DFT results

According to HSE06, BN in Pm has a volume per atom of 10.9 A^3/atom. As measured, BN (F-43m) has a volume of 5.91 Å³/atom (diffraction).
At the r2SCAN level, Mg<sub>2</sub>BeN<sub>2</sub> in No. 139 shows a volume per atom of 14.1 A^3/atom.
At the HSE06 level, SrNb<sub>2</sub>N<sub>4</sub> in No. 11 shows a volume per atom of 14.2 A^3/atom.
At the r2SCAN level, BeAu<sub>2</sub>SiS<sub>4</sub> in No. 23 shows a volume per atom of 20.9 A^3/atom.
At the r2SCAN level, Ba3WN4 in I-43m shows a volume per atom of 19.8 A^3/atom.
According to r2SCAN, KAg<sub>2</sub>SbS<sub>4</sub> in No. 121 has a volume per atom of 25.4 A^3/atom. When it is measured, the volume is 25.01 Å³/atom (diffraction).
At the r2SCAN level, BaTlP in No. 62 shows a volume per atom of 31.5 A^3/atom.
According to r2SCAN, LiMg<sub>2</sub>InS<sub>4</sub> in No. 10 has a volume per atom of 18.1 A^3/atom.
At the r2SCAN level, AcHO in No. 129 shows a volume per atom of 18.1 A^3/atom.
According to r2SCAN, CdZn2Ge3As2P4 in I-42d has a volume per atom of 21.6 A^3/atom.
At the r2SCAN level, Fe6GaTe6 in Fmmm shows a volume per atom of 27.8 A^3/atom.
At the HSE06+D3 level, Ag<sub>2</sub>MgGeTe<sub>4</sub> in No. 82 shows a volume per atom of 30.3 A^3/atom.
According to HSE06, AgAlSi2As4 in I-4 has a volume per atom of 22.3 A^3/atom.
At the r2SCAN+rVV10 level, Cd2AsBr in Pmc21 shows a volume per atom of 29.6 A^3/atom.
At the r2SCAN level, LiCu<sub>2</sub>O<sub>3</sub> in No. 12 shows a volume per atom of 9.3 A^3/atom.
At the r2SCAN level, ordered Mg<sub>0.75</sub>Hg<sub>0.25</sub>S in No. 164 shows a volume per atom of 20.3 A^3/atom.
At the r2SCAN+rVV10 level, lithium metathiogermanate in No. 44 shows a volume per atom of 19.8 A^3/atom.
According to r2SCAN, LiZnAlS3 in Cc has a volume per atom of 19.8 A^3/atom.
According to r2SCAN, CoRuBe<sub>8</sub>AlSi in No. 160 has a volume per atom of 8.8 A^3/atom.
According to optB88-vdW, AlSbTeS<sub>2</sub> in No. 36 has a volume per atom of 27.0 A^3/atom.
At the r2SCAN+rVV10 level, CuZn10Mn13Te24 in C222 shows a volume per atom of 29.4 A^3/atom.
According to HSE06, Cu<sub>2</sub>SiTe<sub>3</sub> in No. 136 has a volume per atom of 27.7 A^3/atom.
At the r2SCAN level, Mg<sub>5</sub>CdS<sub>6</sub> in No. 12 shows a volume per atom of 18.1 A^3/atom.
According to r2SCANh, delafossite CuRhO<sub>2</sub> has a volume per atom of 11.6 A^3/atom. Measurements on it find a volume of 11.71 Å³/atom (diffraction).